Computed values

* NiRu (space group Pm-3m, no. 221): PBE mean atomic volume 12 Å^3/atom
* Mg2O3Zn (space group I4/mmm, no. 139), -0.8% uniaxial strain parallel to [100]: PBEsol mean atomic volume 9 Å^3/atom
* Ag3LiS2 (space group Ibam, no. 72): PBEsol mean atomic volume 21 Å^3/atom
* BiCa2O6Sc (space group P4/mmm, no. 123): MACE-MPA-0 (machine-learned potential) mean atomic volume 14 Å^3/atom
* Al5BiP4 (space group I-4, no. 82): PBEsol mean atomic volume 22 Å^3/atom
* Cd2Se3TeZn2 (space group Cm, no. 8): Stillinger-Weber (force field) mean atomic volume 27 Å^3/atom
* MoNbS2Se2 (space group P3m1, no. 156), -1% uniaxial strain parallel to [1-100]: PBE+D3(BJ) mean atomic volume 19 Å^3/atom
* Au2AgSn (space group P-6m2): BLYP mean atomic volume 25 Å^3/atom
* SiGe5N8 (space group Pm): PBEsol mean atomic volume 12 Å^3/atom
* HfSi4Zr3 (space group Pm, no. 6): SevenNet-0 (machine-learned potential) mean atomic volume 18 Å^3/atom
* NbWCN (space group P3m1), +1.5% biaxial strain in the (0001) plane: PBEsol mean atomic volume 11 Å^3/atom
* CdFe3Sn (space group R3m, no. 160), biaxially strained by +0.75% in the (0001) plane: PET-OMat-S (machine-learned potential) mean atomic volume 16 Å^3/atom
* Pb6S7Sn (space group R-3m, no. 166): PBE mean atomic volume 27 Å^3/atom
* C3GeSi3Sn (space group P3m1, no. 156), -1.6% uniaxial strain parallel to [11-20]: PET-OMat-S (machine-learned potential) mean atomic volume 14 Å^3/atom
* SSeZn2 (space group P4/nmm, no. 129): r2SCAN mean atomic volume 18 Å^3/atom
* gray As (space group R-3m, no. 166): PET-OMat-S (machine-learned potential) mean atomic volume 23 Å^3/atom [observed: volume = 21.30 Å³/atom (4 K, diffraction)]
* CFeMg2Ti3 (space group Fd-3m, no. 227): PBE mean atomic volume 15 Å^3/atom
* Li2MgSnY2 (space group P-6m2, no. 187): revPBE mean atomic volume 25 Å^3/atom
* WC-type MoP, biaxially strained by -2% in the (10-10) plane: PET-OMAD-S (machine-learned potential) mean atomic volume 14 Å^3/atom [observed: unstrained MoP (P-6m2): volume = 14.35 Å³/atom (diffraction)]
* La2NClI2 (space group P-4m2): SevenNet-l3i5 (machine-learned potential) mean atomic volume 29 Å^3/atom
* O4SZn (space group F-43m, no. 216), at 6 GPa: PBE mean atomic volume 19 Å^3/atom [observed: O4SZn (Pnma) at ambient pressure: volume = 11.55 Å³/atom (diffraction)]
* BaIPPb (space group Pmm2, no. 25), at 1 GPa: LDA mean atomic volume 42 Å^3/atom
* MgO2Zn (space group Pmc2_1, no. 26): PBE mean atomic volume 12 Å^3/atom
* C2SiW (space group P6_3mc, no. 186): PBEsol mean atomic volume 12 Å^3/atom